Calculated properties

We ran PET-OMat-S+D3(BJ) (machine-learned potential) on Mg₃Sr₃N₂Sb₂ (Fmmm) and found that its bulk modulus is 62 GPa. When Au₃Sr₂Ge (R3̄m) (+0.75% biaxial strain in the (0001) plane) is calculated with DFT-HSE06, the electronic density of states near the Fermi level (within about 0.2 eV) is 0.407 states/eV per atom, the E_strain is 0.585 meV/atom and the mean in-plane stress σ∥ (positive = tensile) is 0.673 GPa. We ran r2SCAN+SOC on Cu₃ScY₂ (P4/mmm) and found that its ΔEf is -0.2 eV atom⁻¹. When Bi₃AgO₆ (P2/m) (on the lattice of CuBi3O6) is calculated with LAK, the computed band-gap energy is 1.0 eV. When MgBa₂SeO₆ (Fm3̄m) is calculated with DFT-PBEsol, the polycrystalline shear modulus in the Voigt-Reuss-Hill approximation is 80.13 GPa, the E_VRH is 199.0 GPa, the C11 is 201.3 GPa, the C12 is 92.07 GPa and the C44 is 103.6 GPa. We ran DFT-HSE06 on YAsV2O8 (I-4m2) and found that its computed band-gap energy is 3.9 eV. We ran r2SCAN+D4 on BaSiP2O8 (C2/m) (at 1.5 GPa) and found that its min. optical phonon freq. at Γ (imag. as negative) is 92.81 cm⁻¹, its average ε∞ is 2.760 and its directionally averaged long-wavelength refractive index is 1.661. When Li6YLuBi4 (C2/m) is calculated with HISS (remark: doubtful), the effective mass of electrons is 0.35 m_0. We ran DFT-PBEsol on AlPtGe (F4̄3m) and found that its bulk modulus is 137 GPa. When GaCuMg₄ (I422) is calculated with DFT-PBEsol, the ΔEf is -0.1 eV atom⁻¹. When Ga₅NAs₄ (I4̄) is calculated with GFN1-xTB (tight binding), the C44 is 41.25 GPa, the polycrystalline Poisson's ratio ν (Hill average) is 0.275, the calculated Vickers hardness (empirical relation) is 4.954 GPa, the aggregate compressional wave velocity VP is 4.516 km s⁻¹, the transverse sound velocity vt of the polycrystalline aggregate is 2.515 km s⁻¹ and the elastic-constant Debye temperature TD is 301.2 K. We ran DFT-HSE06 on Ga7N3Sb3As (P1) and found that its computed band-gap energy is 0.6 eV. We ran DFT-HSE06 on NbHfO₄ (I4̄m2) (at 4 GPa) and found that its computed band-gap energy is 0.0 eV. When IrPdLaGe₂ (I4̄m2) is calculated with SevenNet-0 (machine-learned potential), the volume per atom is 19 A^3/atom. We ran PET-OMat-S (machine-learned potential) on AgBSe₂ (C2/m) and found that its bulk modulus is 41 GPa. We ran Tersoff (force field) on ordered Si₀.₅Ge₀.₅ (P3m1) (+1.5% biaxial strain in the (0001) plane) (remark: without LO-TO splitting) and found that its maximum zone-center phonon frequency (no LO-TO splitting) is 440 cm⁻¹. In experiments on Si0.5Ge0.5 (diamond-type random alloy, Fd-3m), the highest zone-centre phonon is 490 cm⁻¹ (film, 300 K, Raman scattering). When TaTiVC₃ (C2) is calculated with r2SCAN+rVV10, the computed band-gap energy is 0.0 eV. We ran DFT-PBEsol on ordered Zn₀.₅Hg₀.₅Se₀.₅S₀.₂₅Te₀.₂₅ (Pm) and found that its polycrystalline shear modulus in the Voigt-Reuss-Hill approximation is 18.93 GPa, its E_VRH is 50.94 GPa, its maximum phonon frequency at Γ (simulation cell) is 253.6 cm⁻¹, its mixing enthalpy with respect to Pm Hg₄Se₂STe and Pm Zn₄Se₂STe is 8.605 meV/atom, its polycrystalline Poisson's ratio ν (Hill average) is 0.346 and its aggregate compressional wave velocity VP is 3.431 km s⁻¹. When PbRbSbCl₆ (P312) is calculated with PET-OMat-S (machine-learned potential), the volume per atom is 37 A^3/atom. We ran DFT-r2SCAN on SnSi₅C₆ (P3m1) (-1.6% biaxial strain in the (0001) plane) and found that its strain along the (0001) plane normal is 0.342 %. When Ga4Bi3Sb (P-43m) is calculated with DFT-PBEsol, the volume per atom is 31 A^3/atom. When WCa₃O₆ (C2/m) is calculated with GW (G0W0 from PBE), the computed band-gap energy is 4.9 eV. When WCa3O6 (P21/c) is measured, the band gap is 3.6 eV (powder, diffuse reflectance). When PtPd₅ (P4/mmm) is calculated with PET-OMAD-S (machine-learned potential), the min. optical phonon freq. at Γ (imag. as negative) is 61.71 cm⁻¹. We ran MN15-L on TaRuBa₂O₆ (Fm3̄m) and found that its electronic density of states near the Fermi level (within about 0.2 eV) is 0.324 states/eV per atom, its electron spin polarization in an energy window around EF is -99.90 % and its maximum site-projected spin moment is 0.823 Bohr magnetons.